Computed values

1. Cl5CuFr2 (P4/mmm, #123): PBEsol+SOC net magnetization 0.09 μB/atom
2. Ca2HgSe4Zn (R3m, #160): r2SCAN m_h* (harmonic average over directions) 0.320 mₑ
3. AsAuKRb (P2_1/m, #11), -0.75% biaxial strain in the (010) plane: PBEsol volume per atom 30.0 Å³/atom
4. CuSSb (Pmn2_1, #31): MACE-MPA-0 (machine-learned potential) formation energy per atom -0.11 eV/atom
5. HfTiSn2C4 (P3m1), -1% biaxial strain in the (11-20) plane: r2SCAN static ε_r 16.9
6. Cd4SSe2Te (P-4m2, #115): PBEsol bulk modulus 52 GPa
7. NiAs-type BaO (P6_3/mmc, #194), -1.2% uniaxial strain along [1-100]: PBEsol+D3(BJ)+SOC (remark: without LO-TO splitting) top zone-centre optical mode 444 cm^-1; vs experiment: unstrained BaO (Fm-3m): highest zone-centre phonon 146 cm⁻¹ (infrared TO mode)
8. BaP2Pd2Y (P-3m1, #164): PET-OMat-S (machine-learned potential) bulk modulus 84 GPa